Calculated properties

formula  space group  theory  remark  result  observed
Sr3Sc2O5Cl2  I4/mmm  r²SCAN+rVV10, averaged at 300 K  -  average hole effective mass 1.82 m₀  -
RbHTeO3  Pc  DFT-r2SCAN  -  net spin moment 0.0 μ_B/atom  -
Na5Co2Al3O10  C2/m, no. 12  DFT-HSE06  -  computed smallest valence-to-conduction band separation at the same k-point 4.53 eV  -
tetragonal BiOCl  -  r²SCAN+D4  -  crystal density 7.70 g cm⁻³  density 7.752 g/cm³ (bismoclite, from X-ray cell)
Föppl-structure Li2O2  -  a calculation of effective masses (r²SCAN on HSE06's structure, without spin-orbit coupling)  -  average effective mass of holes with the r²SCAN functional 3.88 m₀; electron effective mass for density of states calculations 1.32 m₀; m*_e along the lightest axis 0.41 m₀; electron effective mass in the heaviest direction 2.49 m₀; energy separation to the next conduction band at the CBM 2.55 eV; density of states effective mass of holes m_dh 10.17 m₀  -
orthorhombic SrSnO3  Pnma, no. 62  DFT-r2SCAN  -  electron effective mass for density of states calculations 0.36 m₀; m*_e along the lightest axis 0.33 m₀; electron effective mass in the heaviest direction 0.40 m₀; energy separation to the next conduction band at the CBM 3.16 eV; density of states effective mass of holes m_dh 3.74 m₀; lowest hole effective mass in any crystal direction 1.92 m₀  -
LaMgZn2  P4/mmm, no. 123  DFT-r2SCAN  -  computed VBM–CBM gap 0.0 eV  LaMgZn2 (phase not stated): band gap 0 eV (a metal, no gap)
Lu2NiBeB8  Amm2  DFT-r2SCAN  -  G 164.5 GPa; Young's modulus E 387 GPa  -
Sr3SnS4  R3m  r²SCAN+rVV10  -  max(m_e*, m_h*) over all directions 0.46 m₀  -
NaLiCl2  P4/mmm, no. 123  DFT-r2SCAN  -  computed VBM–CBM gap 6.4 eV  -
NaCrTe2  P-3m1, no. 164  r²SCAN+rVV10  the magnetic order is undecided  net spin moment 0.0 μ_B/atom  saturation moment per atom 0.65 μB (single crystal, in a saturating field, 2 K, SQUID magnetometry)
K3Au4Zn5  Cm, no. 8  r²SCAN+rVV10  -  net spin moment 0.0 μ_B/atom  -
Li2GeTe2  Pmn21, no. 31  r²SCAN+rVV10  -  cell volume per atom 24 Å^3/atom  -
MgWO4  I41/a, no. 88  DFT-HSE06  -  computed VBM–CBM gap 4.5 eV  MgWO4 (wolframite, monoclinic, P2/c): band gap 4.06 eV
Ag4SbSe4Br  I-4, no. 82  r²SCAN+rVV10  -  crystal density 6.14 g cm⁻³; ΔE vs. competing phases 30 meV/atom; energy of cohesion 2.97 eV atom⁻¹  -
NaAlPo2  I4/mcm  DFT-r2SCAN  -  optical dielectric constant 8.44  -